Simulation summary

crystal	space group	method	result	experimental value
AgAuCl2	P4122	HSE06 hybrid DFT	calculated bandgap energy 2.65 eV	-
monoclinic ordered Rb₀.₅K₀.₅NbO₃	Cm	r2SCANh	calculated bandgap energy 3.66 eV	-
monoclinic EuH₂S₂	P2₁/m	r2SCAN+rVV10	formation enthalpy -1.05 eV per atom	-
hexagonal Sn₂CuMn₄Sb₂	P6̄m2	a learned potential, on a structure that the potential relaxed and DFT didn't	equilibrium volume V0 from ML force field relaxation only (no DFT relaxation) 19.18 Å³/atom; E_f (MLIP energy and geometry, not DFT-relaxed) -0.054 eV per atom; machine-learned force field energy above the hull of competing phases (MLFF-optimised geometry, not optimised by DFT) 48 meV/atom	-
hexagonal ZrHfP	P6₃mc	r2SCAN meta-GGA	volume 20.7 Å³/atom	-
triclinic Mg(OH)₂·H₂O	P1	r2SCAN+rVV10	polar well depth 140.1 meV/atom; barrier height ΔE for switching the polarization from +P to −P 140.1 meV/atom	-
hexagonal InPd₂Ce	P6₃/mmc	DFT (PBE)	maximum local magnetic moment 0.64 μB; spontaneous magnetization 0.10 T; absolute DOS spin polarization at EF 62 %; min(E_non-FM) − EFM 2 meV per magnetic atom	ordered moment = 0.11 μB (for Ce, In NMR and NQR in the antiferromagnetic state)
tetragonal InFeLi₂O₄	I4̄m2	r2SCAN+U	calculated direct band gap 2.81 eV	-
CaLaSi4	I-4m2	r2SCAN meta-GGA	magnetic moment per atom 0.00 Bohr magnetons per atom	-
hexagonal AgEuSb	P6₃/mmc	r2SCAN meta-GGA	magnetic moment per atom 2.33 Bohr magnetons per atom	-
rhombohedral AgF₃	R3̄c	r2SCAN meta-GGA	volume 15.2 Å³/atom	-
orthorhombic ordered W₀.₅Mo₀.₅CrRh₃	Amm2	r2SCAN meta-GGA	maximum local magnetic moment 2.60 μB; spontaneous magnetization 0.00 T; absolute DOS spin polarization at EF 0.0 %; min(E_non-FM) − EFM -252.1 meV per magnetic atom	-
orthorhombic Pd₂KF₅	Imma	r2SCAN meta-GGA	crystal density 4.62 g/cm^3; decomposition energy ΔEd (compound minus competing phases) 9 meV/atom; cohesive energy Ec 3.53 eV per atom	-
rhombohedral AgNaCl₂	R3̄m	r2SCAN meta-GGA	volume 21.7 Å³/atom	-
trigonal ordered CdBr₀.₇₅Cl₁.₂₅	P3̄m1	HSEsol	formation enthalpy -1.16 eV per atom	-
Li2CoOSe	Pmc21	r2SCAN meta-GGA	calculated bandgap energy 0.60 eV	-